Calculated properties

Q: What does GLLB-SC give for Nb1 O10 Ta3 (Pmm2, No. 25)?
A: The hole mass (harmonic mean over directions) is 2.095 m_e.

Q: What does SevenNet-l3i5 (machine-learned potential) give for Bi3 Sb5 (Cm, No. 8) (Cm order with 58% unlike pairs)?
A: The bulk modulus is 39 GPa.

Task: estimate the PET-OMat-S (machine-learned potential) result for Co3 Fe4 Ni1 (P4/mmm, No. 123).
Answer: volume 11.5 Å³/atom

Task: estimate the PBE+U result for Gd2FeRh5C2 (P4/mbm).
Answer: lattice constant a 9.405 Å and lattice constant c 3.231 Å

Task: estimate the GGA-PBEsol result for Al1 Ga2 N3 (P6₃mc, No. 186) (-1% biaxial strain in the (10-10) plane).
Answer: hole mass (harmonic mean over directions) 0.588 m_e, energy relative to the unstrained cell 2.850 meV/atom and mean in-plane stress, positive in tension -4.027 GPa

Task: estimate the GW (G₀W₀@PBEsol) result for Mg1 O4 Zn3 (P3m1, No. 156) (+1% biaxial strain in the (0001) plane).
Answer: theoretical smallest direct gap 2.526 eV
In experiments on Mg0.25Zn0.75O (alloy, wurtzite, P63mc), the band gap is 3.8 eV (film, 300 K, optical absorption).

Task: estimate the PET-OMAD-S (machine-learned potential) result for GaP (P-6m2).
Answer: shear modulus (Hill average) 21.62 GPa, Young's modulus (Hill average) 59.65 GPa, energy relative to the zinc blende structure 477.4 meV/atom, Poisson's ratio (Hill average) 0.379, longitudinal speed of sound in a polycrystal 4.768 km/s and transverse speed of sound in a polycrystal 2.103 km/s
Experiment gives GaP (F-43m) a shear modulus of 56.5 GPa, a Young's modulus of 142 GPa, a Poisson's ratio of 0.31 (single crystal), a longitudinal speed of sound of 6.3 km/s and a transverse speed of sound of 3.75 km/s.

Task: estimate the MACE-MPA-0 (machine-learned potential) result for In3 O6 Sc1 (R3, No. 146).
Answer: shear modulus (Hill average) 64.79 GPa, Young's modulus (Hill average) 170.8 GPa, elastic constant C11 265.6 GPa, elastic constant C12 134.2 GPa, elastic constant C13 103.5 GPa and elastic constant C33 210.2 GPa